Simulation summary

PBE+D3(BJ) predicts that Sn2S3Te [P3m1] (+2.4% biaxial strain in the (0001) plane) has a lattice parameter along the a axis of 3.837 Å, a lattice parameter c of 23.71 Å, a theoretical density of 5.068 g cm⁻³, an average nearest-neighbour interatomic distance of 2.683 Å, a shortest Sn–neighbor distance in the first coordination shell of 2.625 Å and a longest Sn–X distance (X = first-shell neighbor) of 2.926 Å.
DFT (PBE) gives ZrAs2 [Pnma] (+1.5% biaxial strain in the (100) plane) a lattice parameter along the a axis of 6.786 Å, a b of 3.774 Å, a lattice parameter c of 9.263 Å, a theoretical density of 6.750 g cm⁻³, an average nearest-neighbour interatomic distance of 2.764 Å and a shortest As–neighbor distance in the first coordination shell of 2.620 Å. Experimentally, ZrAs2 (Pnma) has a = 6.801, b = 3.689, c = 9.027 Å (diffraction, on the paper's own axes).
DFT (PBE) predicts that Ga3AlP3As [Amm2] (-2.4% uniaxial strain along [100]) has a lattice parameter along the a axis of 3.841 Å, a b of 7.875 Å, a lattice parameter c of 11.23 Å, a theoretical density of 3.949 g cm⁻³, an average nearest-neighbour interatomic distance of 2.384 Å and a shortest P–neighbor distance in the first coordination shell of 2.373 Å.
DFT (PBEsol) predicts that PbTiO2S [Pmm2] has a lattice parameter along the a axis of 3.738 Å, a b of 4.867 Å, a lattice parameter c of 4.373 Å, a theoretical density of 6.661 g cm⁻³ and an average nearest-neighbour interatomic distance of 2.114 Å.
DFT (PBE) gives VNbS4 [Cmmm] a lattice parameter along the a axis of 8.305 Å, a b of 8.380 Å, a lattice parameter c of 3.315 Å, a theoretical density of 3.917 g cm⁻³, an average nearest-neighbour interatomic distance of 2.377 Å and a shortest Nb–neighbor distance in the first coordination shell of 2.420 Å.
DFT (PBE) gives TaWCo6 [P-6m2] (spins ferromagnetic) a lattice parameter along the a axis of 5.141 Å, a lattice parameter c of 4.132 Å, a theoretical density of 12.61 g cm⁻³ and an average nearest-neighbour interatomic distance of 2.495 Å.
r2SCAN meta-GGA gives Cd2STe [Cm] (+3% biaxial strain in the (010) plane) a lattice parameter along the a axis of 29.67 Å, a b of 4.287 Å, a lattice parameter c of 7.832 Å, a theoretical density of 5.145 g cm⁻³, an average nearest-neighbour interatomic distance of 2.652 Å and a shortest Cd–neighbor distance in the first coordination shell of 2.568 Å.
PBE+D3(BJ) predicts that AlBN2 [Amm2] has a lattice parameter along the a axis of 6.725 Å, a b of 2.760 Å, a lattice parameter c of 15.00 Å, a theoretical density of 2.355 g cm⁻³ and an average nearest-neighbour interatomic distance of 1.560 Å.
rev-vdW-DF2 gives GeSi3C3Sn [P3m1] (at 1.5 GPa) a lattice parameter along the a axis of 3.082 Å, a lattice parameter c of 13.61 Å, a theoretical density of 4.625 g cm⁻³, an average nearest-neighbour interatomic distance of 2.004 Å, a shortest Ge–neighbor distance in the first coordination shell of 2.487 Å and a longest Ge–X distance (X = first-shell neighbor) of 2.487 Å.
DFT (PBEsol) gives HfZr2N3 [I4/mmm] (-0.8% uniaxial strain along [001]) a lattice parameter along the a axis of 3.210 Å, a lattice parameter c of 13.49 Å, a theoretical density of 9.624 g cm⁻³, an average nearest-neighbour interatomic distance of 2.232 Å, a shortest Hf–neighbor distance in the first coordination shell of 2.195 Å and a longest Hf–X distance (X = first-shell neighbor) of 2.270 Å.
DFT-LDA predicts that sodium ferrate(V) [Pmn21] (+1.6% biaxial strain in the (001) plane) has a lattice parameter along the a axis of 8.956 Å, a b of 4.718 Å, a lattice parameter c of 4.578 Å, a theoretical density of 3.241 g cm⁻³, an average nearest-neighbour interatomic distance of 1.924 Å and a shortest O–neighbor distance in the first coordination shell of 1.686 Å.
DFT (PBEsol) gives CoFe [Cmmm] a lattice parameter along the a axis of 2.789 Å, a b of 4.001 Å, a lattice parameter c of 3.956 Å, a theoretical density of 8.634 g cm⁻³, an average nearest-neighbour interatomic distance of 2.420 Å and a shortest Co–neighbor distance in the first coordination shell of 2.420 Å. As measured, CoFe (phase not stated) has a density of 8031 kg/m³, or 8.031 g/cm³.
DFT (PBEsol) gives Sc2Au2O3Se3 [C2] (-1% uniaxial strain along [100]) a lattice parameter along the a axis of 11.96 Å, a b of 3.970 Å, a lattice parameter c of 8.954 Å, a theoretical density of 7.252 g cm⁻³, an average nearest-neighbour interatomic distance of 2.128 Å and a shortest Sc–neighbor distance in the first coordination shell of 1.942 Å.
DFT (PBE) gives CoAl3Cu2 [P4mm] (at 1.5 GPa) a lattice parameter along the a axis of 2.754 Å, a lattice parameter c of 10.65 Å, a theoretical density of 5.489 g cm⁻³, an average nearest-neighbour interatomic distance of 2.529 Å and a mean distance d_avg of the 12 nearest atoms from the Al site of 2.777 Å.
DFT (PBE) predicts that HfZrN2 [P4/mmm] has a lattice parameter along the a axis of 3.230 Å, a lattice parameter c of 4.563 Å, a theoretical density of 10.38 g cm⁻³, an average nearest-neighbour interatomic distance of 2.282 Å, a shortest N–neighbor distance in the first coordination shell of 2.282 Å and a longest N–X distance (X = first-shell neighbor) of 2.284 Å.
DFT (PBEsol) gives ferroelectric LN [R3c] (+3% biaxial strain in the (11-20) plane) a lattice parameter along the a axis of 5.226 Å, a lattice parameter c of 14.23 Å, a theoretical density of 4.487 g cm⁻³, an average nearest-neighbour interatomic distance of 1.913 Å, a shortest Nb–neighbor distance in the first coordination shell of 1.863 Å and a longest Nb–X distance (X = first-shell neighbor) of 2.216 Å. As measured, unstrained LiNbO3 (trigonal, R3c) has a = 5.148 Å (single crystal) and a density of 4.64 g/cm³ (X-ray density).
DFT (PBE) predicts that BST50 [P4/mmm] has a lattice parameter along the a axis of 3.983 Å, a lattice parameter c of 7.963 Å, a theoretical density of 5.476 g cm⁻³, an average nearest-neighbour interatomic distance of 2.143 Å, a shortest Ti–neighbor distance in the first coordination shell of 1.949 Å and a longest Ti–X distance (X = first-shell neighbor) of 2.032 Å.
DFT (PBE) predicts that TaNbO5 [Cmmm] has a lattice parameter along the a axis of 7.467 Å, a b of 9.636 Å, a lattice parameter c of 7.467 Å, a theoretical density of 4.375 g cm⁻³ and an average nearest-neighbour interatomic distance of 1.918 Å.
DFT (PBEsol) gives AgCuCl2 [R-3m] a lattice parameter along the a axis of 3.581 Å, a lattice parameter c of 19.17 Å, a theoretical density of 5.670 g cm⁻³, an average nearest-neighbour interatomic distance of 2.555 Å, a shortest Cu–neighbor distance in the first coordination shell of 2.492 Å and a longest Cu–X distance (X = first-shell neighbor) of 2.492 Å.
DFT (PBEsol) predicts that Ni2In3 [P-3m1] has a lattice parameter along the a axis of 4.352 Å, a lattice parameter c of 5.285 Å, a theoretical density of 8.849 g cm⁻³ and an average nearest-neighbour interatomic distance of 2.617 Å. In the lab, it shows a = 4.387, c = 5.295 Å (diffraction).
PBE+U predicts that V4Cr2Co3O18 [P-1] has a lattice parameter along the a axis of 4.810 Å, a b of 7.162 Å and a lattice parameter c of 8.993 Å.
DFT (PBE) predicts that Bi [Pm-3m] (at 10 GPa) has a lattice parameter along the a axis of 3.114 Å, a theoretical density of 11.49 g cm⁻³, an average nearest-neighbour interatomic distance of 3.114 Å and a mean distance d_avg of the 6 nearest atoms from the Bi site of 3.114 Å. Experiment gives Bi (phase not stated) at ambient pressure a density of 9.8 g/cm³ (solid phase).
r2SCAN meta-GGA gives LaLuAl2O6 [R32] a lattice parameter along the a axis of 5.303 Å, a lattice parameter c of 12.86 Å, a theoretical density of 7.378 g cm⁻³, an average nearest-neighbour interatomic distance of 1.980 Å, a shortest O–neighbor distance in the first coordination shell of 1.884 Å and a longest O–X distance (X = first-shell neighbor) of 1.915 Å.
DFT (PBEsol) gives LaRh3 [R-3m] (at 6 GPa) a lattice parameter along the a axis of 5.216 Å, a lattice parameter c of 26.02 Å, a theoretical density of 10.91 g cm⁻³, an average nearest-neighbour interatomic distance of 2.702 Å, a shortest La–neighbor distance in the first coordination shell of 3.012 Å and a longest La–X distance (X = first-shell neighbor) of 3.626 Å. In experiments on LaRh3 (PuNi3 type, high-temperature form, R-3m) at ambient pressure, a = 5.326, c = 26.46 Å (X-ray diffraction).